Computed values

ordered Al2.5Ga0.5P0.5Sb1.5Bi (Cm) by HSE => calculated band gap 0.77 eV
SrBiFeSnO6 (R3), with the lattice vectors of SrBiFeTiO6 by optB88-vdW+U => calculated band gap 1.87 eV
Ti2ZnBr4 (C2/m), with the lattice vectors of Ti2HgBr4 by HSE12s => calculated band gap 0.33 eV
C3H12GaN (R3m), 2 GPa by rVV10 => calculated band gap 5.23 eV
CdMnTe2 (Cm) by TASK => calculated band gap 2.47 eV [measured: CdMnTe2 (alloy, F-43m): band gap 2.2 eV (293 K, optical absorption edge)]
C3Te2 (Cmce), 8 GPa by optPBE-vdW => calculated band gap 0.00 eV
Zn3InAlTe6 (R3) by HSE => calculated band gap 1.93 eV
In5GaP4Sb2 (Cm), biaxial ε_∥ = +1.6%, (001) plane by MS1 (remark: doubtful: the gap is so narrow that the bands may be crossed or inverted) => calculated band gap 0.02 eV